Calculated properties

- monoclinic Nb2Cs3AsSe11 in Cc: MS2 energy of formation -0.8 eV per atom
- CeCoIn5 in P4/mmm: PBE+D3 spin moment of Ce 0.68 μB, spin moment of Co 0.01 μB
- TmPt2 in Fd-3m: MS2 lattice constant a 7.529 Å [expt.: a = 7.556 Å (diffraction)]
- Ni2TiAl in Fm-3m: rev-vdW-DF2 spin moment of Ni 0.00 μB
- spinel ZnCr2S4 in Fd-3m: LDA energy of formation -0.7 eV per atom
- C54 titanium disilicide in Fddd: LDA energy of formation -0.7 eV per atom [expt.: formation enthalpy = -42.9 kcal/mol (orthorhombic)]
- rock-salt silver fluoride: rev-vdW-DF2 (remark: the same as its TO mode, since it is a metal in this method) LO phonon at Γ 182 cm⁻¹ [expt.: zone-centre LO phonon = 9.6 THz (NaCl structure)]
- Zn2P2S6 in C2/m: PBEsol lattice constant a 5.911 Å, lattice constant b 10.241 Å, lattice constant c 6.907 Å, cell angle β 106.39 degrees [expt.: a = 5.98, b = 10.347, c = 6.806 Å (295 K, powder XRD, on the paper's own axes)]
- L12 scandium trialuminide: revPBE+D3 volume 16 Å³ per atom
- gallium antimonide-I: SCAN TO phonon at Γ 223 cm⁻¹ [expt.: zone-centre TO phonon = 231 cm⁻¹ (zincblende, 4 K)]
- orthorhombic Ag8SiS6 in Pna21: PBE0 lattice constant a 15.148 Å, lattice constant b 7.535 Å, lattice constant c 10.645 Å [expt.: a = 15.024, b = 7.428, c = 10.533 Å (diffraction, on the paper's own axes)]
- C15 Laves phase V2Ta: revTPSS spin moment of Ta 0.00 μB, spin moment of V 0.00 μB
- PrNi5 in P6/mmm: vdW-DF3-opt2 (remark: 4f moments left out) spin moment of Ni 0.35 μB
- tetragonal tungsten disilicide in I4/mmm: vdW-DF-cx energy of formation -0.4 eV per atom [expt.: formation enthalpy = -0.317 eV/atom]
- orthorhombic barium manganese fluoride in Cmc21: r2SCAN+U bulk modulus 58 GPa
- BaNiF4 in Cmc21: r2SCAN+U (remark: in its own antiferromagnetic order) net moment 0.0 μB per atom